Simulation summary

1. breithauptite (NiSb) in P63/mmc, (10-10) surface, 10.2 Å film: r²SCAN work function 4.59 eV
2. Pt-Ni-Cd compound Pt2NiCd in C2/m, no. 12, (010) facet, d_slab = 5.5 Å: r²SCAN work function 4.66 eV
3. Pt-Au compound Pt3Au in C2/c, no. 15, (001) facet, d_slab = 6.9 Å: GGA-PBEsol work function 5.84 eV
4. CrTiHfN3 (chromium titanium hafnium nitride) in I4mm, no. 107, (110) facet, d_slab = 6.5 Å: GGA-PBEsol work function 2.89 eV
5. W, (111) thin film, thickness of about 7 Å, with substitution of the outermost W by Nb: GGA-PBE work function 3.42 eV
6. Mo-Co-Ni compound Mo2Co2Ni in I4/mmm, no. 139, (110) facet, d_slab = 5.5 Å: LDA work function 4.56 eV
7. Mn-Co compound MnCo3 in Pmmm, no. 47, (110) facet, d_slab = 6.1 Å: vdW-DF work function 4.52 eV
8. TaReS2Te2 in Imm2, (110) surface, 15.3 Å film: GGA-PBE work function 4.66 eV
9. Ni2GaAs (nickel gallium arsenide) in Pmn21, no. 31, (100) facet, d_slab = 6.9 Å: GGA-PBE work function 4.65 eV
10. beta-Sn3N4 in P63/m, (0001) surface, 5.2 Å film: LDA work function 5.99 eV
11. rock-salt InN(001) surface, d_slab = 11.6 Å: LDA (remark: doubtful) work function 4.63 eV
12. Hf-Ti compound HfTi3 in Imm2, no. 44, (100) facet, d_slab = 4.5 Å: GGA-PBE work function 2.69 eV
13. TaGeSi in P3212, (0001) surface, 13.3 Å film: GGA-PBEsol work function 4.36 eV
14. Al, (11-20) thin film, thickness of about 10 Å, with substitution of the outermost Al by Sc: RPBE work function 3.28 eV
15. Zn-Al compound Zn2Al5 in C2/m, no. 12, (100) facet, d_slab = 9.4 Å: GGA-PBEsol work function 3.60 eV
16. AlVSe4 (aluminum vanadium selenide) in P2/m, no. 10, 2D slab, 2-layer stack: PBE+D3(BJ) work function 5.60 eV
17. C in R-3m, no. 166, 2D slab, 5-layer stack: r²SCAN+rVV10 work function 4.37 eV; vs expt.: C (graphene, P63/mmc): work function = 4.6 eV (monolayer)
18. Ni-Cu-Al compound NiCuAl in Imm2, no. 44, (100) facet, d_slab = 6.9 Å: GGA-PBEsol work function 4.41 eV
19. TaS2, As substituting for S in a sheet, under +1% of biaxial strain in its plane, 1 in 24: WC work function 6.07 eV
20. Ti-W compound TiW4 in C2/m, no. 12, (100) facet, d_slab = 6.4 Å: GGA-PBE work function 4.38 eV
21. Ti3CN2(001) surface in Immm, no. 71, d_slab = 9.1 Å: GGA-PBE work function 3.04 eV
22. TaNbN in P4/nmm, (100) surface, 7.8 Å film: GGA-PBEsol work function 3.72 eV
23. Pt, (111) thin film, thickness of about 12 Å, with substitution of the outermost Pt by Cu: GGA-PBE work function 4.64 eV
24. OsCoSb4 (osmium cobalt antimonide) in P2/m, no. 10, (110) facet, d_slab = 5.6 Å: GGA-PBEsol work function 4.19 eV